Simulation summary

DFT (r2SCAN) gives Li2PdCl4 (C2/m, monoclinic) a volume of 20 Å³ per atom.
r²SCAN+rVV10 predicts that Th2Cu (I4/mcm, tetragonal) has a volume of 25 Å³ per atom. Experimentally, it has a volume of 26.00 Å³/atom (diffraction).
r²SCAN+rVV10 gives Cs2Te5 (C2/m, monoclinic) a volume of 42 Å³ per atom.
DFT (r2SCAN) gives Ti2TcB2 (Immm) a volume of 11 Å³ per atom.